* SiTe (Cmc2$_1$): the RPA on parting layers (on PBEsol's orbitals, with r2SCAN+rVV10's spacing and relaxation) ACFDT-RPA exfoliation energy E$_{exf}$ 17.5 meV/Å^2
* Ca7CdHf12O32 (Cm): DFT-r2SCAN E$_{form}$ -3.5 eV/atom
* spinel Hf$_2$CuS$_4$: r2SCAN+rVV10 shear elastic modulus 37 GPa, E 98 GPa
* Al$_2$Cu$_9$Y$_3$ (Immm): r2SCAN+rVV10 magnetic moment per atom 0.0 μB per atom
* Zr4AlN2 (P63/mmc), (0001) surface: the study of adsorption in HSE06+D4 (starting from r2SCAN's structures) O adsorption energy (HSE06+D4) -3.43 eV
* (132)-oriented Ga$_9$Ag$_2$Ca$_3$ surface (Pmmn): DFT-r2SCAN workfunction 3.9 eV
* anatase TiO2 (I41/amd): DFT-HSE06 calculated minimum direct band gap 4.03 eV, D$_{calc}$ 3.91 g/cm3, decomposition energy ΔE$_d$ (compound minus competing phases) -160 meV per atom [expt.: smallest direct gap 3.98 eV (anatase, experiment quoted from earlier work), density 3.9 g/cm³ (anatase)]
* Al$_2$Ni$_6$Gd$_3$ (Im$\bar{3}$m): DFT-r2SCAN ΔE for the lowest-energy site swap of two unlike atoms 1.08 eV
* (001)-oriented GaRh$_3$Mg$_3$ surface (I4mm): DFT (LDA) E$_{surf}$ 0.6 J/m2
* Ru$_3$ZrB (Pm$\bar{3}$m): DFT-r2SCAN E$_{form}$ -0.5 eV/atom
* (100)-oriented rock-salt PbTe surface (Fm$\bar{3}$m): r2SCAN+rVV10 E$_{surf}$ 0.4 J/m2
* Ti4C3 (C2/m), dilute Bi solute: DFT-r2SCAN E$_{sol}$(Bi) 4.84 eV, enthalpy of solution of Bi at saturation 5.12 eV, ΔV$_{rel}$(Bi) 23.7 Å^3
* LaLiN (P4/nmm): DFT-r2SCAN bulk modulus K 52 GPa
* GaLuO$_3$ (P6$_3$cm): DFT-HSE06 calculated minimum direct band gap 4.64 eV
* (11$\bar{1}$)-oriented Ru$_2$MgLa$_2$ surface (C2/c): DFT-r2SCAN E$_{surf}$ 1.0 J/m2
* (11$\bar{2}$0)-oriented HgPbO$_2$ surface (R$\bar{3}$m), atoms: as cut, against: Si: r2SCAN+rVV10 ionisation energy I at the semilocal level 4.70 eV, semilocal EA 3.40 eV
* Hf2NbMn8Al (P3m1), (10-12) surface: DFT-r2SCAN E$_{surf}$ 2.2 J/m2
* RbErHgTe3 (Cmcm): DFT-r2SCAN D$_{calc}$ 6.47 g/cm3, decomposition energy ΔE$_d$ (compound minus competing phases) 7 meV per atom
* SnMgN$_2$ (Pna2$_1$): the study of doping limits (r2SCAN, against HSE06's band edges) n-type dopability limit below the conduction-band minimum (CBM) -0.55 eV, lowest Fermi level attainable by p-type doping, referenced to the VBM 1.16 eV, lesser of the p-type doping limit above E$_V$ and the n-type doping limit below E$_C$ -0.55 eV
* (101)-oriented ZnCu$_2$SiSeS$_3$ surface (P1): DFT-r2SCAN E$_{surf}$ 0.5 J/m2
* ZnHgGe$_2$Sb$_4$ (I$\bar{4}$): r2SCAN+rVV10 D$_{calc}$ 6.32 g/cm3, decomposition energy ΔE$_d$ (compound minus competing phases) 61 meV per atom, E$_{coh}$ per atom 2.68 eV/atom, density of states at the Fermi energy 0.00 per eV per atom
* (013)-oriented AlCo$_2$Gd$_2$ surface (Immm): DFT-r2SCAN workfunction 3.5 eV
* 2H-MoTe$_2$ (P6$_3$/mmc), scheme: MBD-FI, parts: layers: HSE06+TS E$_{exf}$ (HSE06+TS) 31.6 meV/Å^2
* Al$_3$Co$_2$La$_3$ (Cmcm): DFT-r2SCAN average energy of a set of vacancies 0.84 eV